Computed values

Task: estimate the HSE06 result for SbAs3 [Pmmn].
Answer: calculated electronic band gap E_g with SOC included 0.00 eV

Q: What does r2SCAN give for BaMg2Ir [Cmcm]?
A: The calculated electronic band gap E_g with SOC included is 0.00 eV.

Q: What does r²SCAN+rVV10 give for CuLa2Te4 [P21]?
A: The calculated electronic band gap E_g with SOC included is 0.00 eV.

Q: What does r2SCAN give for Bi2MoTi8 [C2/m]?
A: The calculated electronic band gap E_g with SOC included is 0.00 eV.

Q: What does r²SCAN+rVV10 give for AgTe2Se [I4/mmm]?
A: The calculated electronic band gap E_g with SOC included is 0.00 eV.

Task: estimate the r2SCAN result for Sn2PtSrSi [I4mm].
Answer: calculated electronic band gap E_g with SOC included 0.00 eV

Q: What does r2SCAN give for IrCoGe4 [P4/mmm]?
A: The calculated electronic band gap E_g with SOC included is 0.00 eV.

Q: What does r2SCAN give for Pt2TmSi [Pnma] (remark: 4f levels left out)?
A: The calculated electronic band gap E_g with SOC included is 0.00 eV.

Q: What does HSE06 give for Bi3Y4P [Cmmm]?
A: The calculated electronic band gap E_g with SOC included is 0.00 eV.

Task: estimate the HSE06 result for Ac3PrCs4O8 [R-3m] (remark: 4f levels left out).
Answer: calculated electronic band gap E_g with SOC included 3.41 eV

Q: What does r2SCAN give for NdPtSn [P-62m] (remark: 4f levels left out)?
A: The calculated electronic band gap E_g with SOC included is 0.00 eV.

Task: estimate the r²SCAN+rVV10 result for PtBaSb [P-6m2].
Answer: calculated electronic band gap E_g with SOC included 0.00 eV
In experiments on it, the band gap is 0 eV (a metal, no gap).

Task: estimate the r2SCAN result for TaTiB2 [Amm2].
Answer: calculated electronic band gap E_g with SOC included 0.00 eV

Q: What does r2SCAN give for Mo5Ta4Hf [P4/mmm]?
A: The calculated electronic band gap E_g with SOC included is 0.00 eV.

Q: What does r²SCAN+rVV10 give for Bi5HfLa3 [P63/mcm]?
A: The calculated electronic band gap E_g with SOC included is 0.00 eV.

Task: estimate the r2SCAN result for Ir3YB4 [P63/m].
Answer: calculated electronic band gap E_g with SOC included 0.00 eV